formula  space group  case  measured  theory  remark  result
ScCo₂In  Fm3̄m, #225  -  -  SevenNet-l3i5 (machine-learned potential)  -  Hill shear modulus 22.72 GPa; Hill-averaged Young's modulus 64.56 GPa; c11 155.0 GPa; c12 126.3 GPa; c44 30.92 GPa; Voigt-Reuss-Hill Poisson ratio ν_VRH 0.421
Mn₂CoIn  F4̄3m, #216  -  saturation moment per atom 0.475 μB (polycrystal, 5 K, SQUID)  optB88-vdW  not the ground state  magnetization M 1.92 μB per atom
SbAuNiSn  P3m1, #156  -  -  PBEsol  -  mean density of states in a window of roughly ±0.2 eV centred on E_F 0.427 states/eV per atom; average electron speed at the Fermi level 7.289 10⁵ m/s; Hill shear modulus 38.11 GPa; Hill-averaged Young's modulus 102.3 GPa; c11 156.7 GPa; c12 86.67 GPa
BaNiO2  Cmcm  -  volume 15.66 Å³/atom (diffraction)  PET-OMat-S (machine-learned potential)  -  atomic volume 16.3 Å^3/atom
Ca₂HfSnO₆  C2/m, #12  keeping the Sr₂HfSnO₆ lattice  -  r²SCAN  -  mean nearest-neighbor separation 2.160 Å; average nearest-neighbor distance at the 5-coordinate Ca site 2.476 Å
Li₂SnGeAs₂  P1, #1  -  -  WC  -  mean density of states in a window of roughly ±0.2 eV centred on E_F 0.279 states/eV per atom
LuSbO₄  C2/c, #15  -  -  r²SCAN  -  atomic volume 12.0 Å^3/atom
Na₃WO₃F₃  R3, #146  -  -  PBEsol  -  lowest zone-centre optic mode frequency (negative when imaginary) 123.7 cm⁻¹; average high-frequency dielectric constant 2.489; long-wavelength index of refraction (isotropic average) 1.578; linear birefringence (e-ray index minus o-ray index) -0.084
Fe2Ta2Te5Se  Pm  -  -  r²SCAN  -  mean density of states in a window of roughly ±0.4 eV centred on E_F 0.495 states/eV per atom; spin polarization near E_F -41.77 %; largest on-site spin moment 2.723 μB
CaSc2O4  P21/m  -  -  PBEsol  doubtful  harmonic average of the effective mass of holes over crystal directions 1.257 m₀
ZnIn₂S₂Se₂  P1, #1  at p = 4 GPa  -  HSE06  -  longest Se–neighbour distance in the first coordination sphere 2.564 Å; relative change in volume ΔV/V_0 -9.059 %
VNi₆Bi  P4/mmm, #123  -2% biaxial strain parallel to (001)  -  WC  -  theoretical E_gap 0.00 eV
Sc₂InYN₄  P4mm, #99  -  -  r²SCAN  -  electron effective mass m* 0.31 m₀
Mg₅CdSe₆  Cm, #8  -  -  HSE06  -  highest Γ-point phonon frequency of the simulation cell 300.7 cm⁻¹; mixing energy relative to CdSe and MgSe in the F4̄3m structure 0.563 meV per atom
Cd2SnGeP4  I-4  -  -  SCAN0  -  atomic volume 23.5 Å^3/atom
Sn₂Pb₃Si₃  Cmm2, #35  (001) plane strained biaxially by +1%, remaining dimensions unchanged  -  HSE06  -  mean density of states in a window of roughly ±0.2 eV centred on E_F 0.087 states/eV per atom; energy relative to the unstrained structure 2.161 meV per atom; half-trace of the in-plane stress tensor (compression negative) 1.043 GPa
Ca₃Hf₃Sb₂P₄  P1̄, #2  -  -  PET-MAD-S 1.6 (machine-learned potential)  -  lowest zone-centre optic mode frequency (negative when imaginary) 74.61 cm⁻¹
ordered Hf₀.₂₅Ti₀.₇₅Zn  I4/mmm, #139  -  -  LDA  doubtful: it includes the strain energy of another functional's geometry  E_form -0.19 eV per atom
Fe₂CoPtNi₂  P4mm, #99  -0.8% biaxial strain parallel to (110)  -  mTASK  -  magnetization M 1.69 μB per atom
MgRh5  P-62m  +1% biaxial strain in the (0001) plane  -  r²SCAN+D3(BJ)  -  theoretical E_gap 0.00 eV
W₂CoIr₃  R3̄m, #166  keeping the Nb₂CoIr₃ lattice  -  PBEsol+DMFT  -  maximum dynamically screened moment of a d shell in the paramagnetic state 0.646 μB; largest instantaneous d-shell magnetic moment 1.573 μB; effective mass enhancement 1.306
Mg3Cd2HgS6  P3m1  -  -  B3PW91  -  atomic volume 24.4 Å^3/atom
Sr₂TiZrO₆  C2/m, #12  -  -  rigid-ion Morse (force field)  -  atomic volume 13.1 Å^3/atom
Al₅PAsSb₃  Imm2, #44  -  -  LDA  doubtful: it includes the strain energy of another functional's geometry  E_form -0.30 eV per atom